Computed values

When Ta4NbWC3 [P3m1] is calculated with hybrid DFT (HSE06), the E_f is -0.65 eV per atom.
When ZnTe [F-43m] (+4.5% shear strain between [001] and [110]) is calculated with DFT-PBEsol, the theoretical direct band gap is 1.076 eV. As measured, unstrained ZnTe (F-43m) has a band gap of 2.26 eV (298 K).
We ran r2SCAN+rVV10 on CdBe6S7 [R3m] and found that its electron effective mass is 0.42 m_e.
We ran DFT-PBEsol on D019 Mn3Ge (+2.4% (0001) biaxial strain) and found that its theoretical energy gap is 0.00 eV. In the lab, unstrained Mn3Ge (phase not stated) shows a band gap of 0 eV (a metal, no gap).
When TiNH [No. 216] (lattice fixed to that of ZrNH) is calculated with B1WC, the theoretical energy gap is 1.32 eV.
We ran vdW-DF on ScMnPb [No. 194] and found that its density of electronic states g(E) within roughly 0.2 eV on either side of the Fermi level is 0.947 states/eV per atom, its degree of spin polarisation around E_F is -55.10 % and its largest local spin magnetic moment μ_spin is 3.500 Bohr magnetons.
When Pt2Se2ClF3 [No. 1] is calculated with DD-r2SCANH, the theoretical direct band gap is 2.812 eV.
We ran TASK on SrCaZn2Cl8 [No. 82] (strained +3.6% in shear between [001] and [110]) and found that its theoretical direct band gap is 6.567 eV.
We ran hybrid DFT (HSE06) on HfMoSe2Te2 [No. 164] (lattice fixed to that of HfZrSe2Te2) (remark: doubtful: the gap is so narrow that the bands may be crossed or inverted) and found that its theoretical energy gap is 0.13 eV.
When ScZr3C [Pm-3m] is calculated with hybrid DFT (HSE06), the density of electronic states g(E) within roughly 0.2 eV on either side of the Fermi level is 0.792 states/eV per atom, the Voigt–Reuss–Hill shear modulus is 65.90 GPa, the VRH Young's modulus is 168.1 GPa, the elastic stiffness constant C11 is 215.0 GPa, the elastic stiffness constant C12 is 79.30 GPa and the elastic stiffness constant C44 is 64.62 GPa.
We ran HSE06+BSE on magnesium molybdate [No. 15] and found that its lowest direct exciton binding energy is 1.205 eV, its lowest dipole-allowed exciton energy is 3.203 eV and its 589 nm refractive index with excitonic contributions included is 2.233. Experiment gives MgMoO4 (C2/m) a refractive index of 1.84 (powder, at 589 nm, greatest principal value, grain immersion in white light).
We ran r2SCAN+D3(BJ) on TiWS2Te2 [No. 156] and found that its E_f is -0.76 eV per atom.
We ran r2SCAN+D3(BJ) on irarsite (IrAsS) [No. 198] and found that its volume per atom is 16.1 Å3/atom.
When CdZn4Te4S [No. 82] is calculated with Stillinger-Weber (force field), the K_0 is 68 GPa.
When InBNP [No. 160] (P = 10 GPa) is calculated with hybrid DFT (HSE06), the theoretical energy gap is 1.10 eV.
When MgScCu2 [No. 225] (+1% (111) biaxial strain) is calculated with OFR2, the volume per atom is 15.9 Å3/atom.
We ran DFT (r2SCAN) on In2Al4P3Sb3 [No. 156] (-3% (11-20) biaxial strain) and found that its lowest ω_opt(Γ) (< 0 if imaginary) is 24.01 1/cm.
We ran HISS+SOC on HgMg2S2Se [No. 160] and found that its elastic stiffness constant C13 is 41.03 GPa, its elastic stiffness constant C33 is 91.47 GPa, its elastic stiffness constant C44 is 17.10 GPa, its VRH Poisson's ratio is 0.351, its v_L (polycrystal) is 4.368 km/s and its polycrystalline transverse sound velocity is 2.090 km/s.
We ran vdW-DF3-opt1 on Cd2SiGeN4 [No. 82] and found that its volume per atom is 12.5 Å3/atom.
When CsN3 [R-3m] is calculated with hybrid DFT (HSE06), the volume per atom is 28.2 Å3/atom.
We ran hybrid DFT (HSE06) on MgCd2S2Se [No. 119] (+0.8% (001) biaxial strain) and found that its theoretical energy gap is 2.41 eV.
We ran AM05 on Mg3BeAs2O [P4/mmm] and found that its volume per atom is 18.6 Å3/atom.
We ran DFT (r2SCAN) on alpha-O [C2/m] (at 3 GPa) and found that its largest local spin magnetic moment μ_spin is 0.830 Bohr magnetons.
When Pt2Co5NiGe4 [No. 42] is calculated with DFT (LDA), the magnetic moment is 0.30 Bohr magnetons per atom.
When Cu3In [P63/mmc] is calculated with DFT (LDA), the density of electronic states g(E) within roughly 0.2 eV on either side of the Fermi level is 0.307 states/eV per atom.
When chalcopyrite magnesium silicon phosphide is calculated with DFT (r2SCAN), the unit cell dimension a is 5.722 Å, the lattice parameter c is 10.19 Å, the density ρ is 2.276 g/cc, the ⟨d_NN⟩ is 2.326 Å, the distance from magnesium to the closest atom in its first coordination shell is 2.545 Å and the maximum first-shell bond length around magnesium is 2.545 Å. In the lab, it shows a = 5.72, c = 10.11 Å and a density of 2.3 g/cm³ (chalcopyrite, 298 K, X-ray).
We ran DFT (r2SCAN) on MgScAlHfN4 [No. 10] and found that its Sc–neighbour distance averaged over the 6 closest atoms is 2.181 Å and its Al–neighbour distance averaged over the 6 closest atoms is 2.156 Å.
We ran PET-OMAD-S (machine-learned potential) on GaAlN2 [No. 166] and found that its lattice thermal conductivity at 300 K, averaged over x, y and z is 16.31 W/m-K, its κ_L (⊥ c, 300 K) is 16.80 W/m-K, its c-axis κ_lat at 300 K is 15.31 W/m-K and its average lattice thermal conductivity of the isotopically pure crystal at 300 K is 16.40 W/m-K.
We ran DFT (r2SCAN) on Mo5Nb3 [No. 123] (lattice fixed to that of Ta5Nb3) and found that its ⟨d_NN⟩ is 2.829 Å and its Mo-site bond length averaged over the 8 nearest neighbours is 2.848 Å.
When HgZnSn2P4 [No. 82] is calculated with hybrid DFT (HSE06), the electron effective mass is 0.07 m_e.
We ran MS0 on Li2PbGeSe2S2 [No. 42] and found that its electron effective mass is 0.34 m_e.
When Mg2PtAg [P4/mmm] is calculated with DFT (LDA), the volume per atom is 15.9 Å3/atom.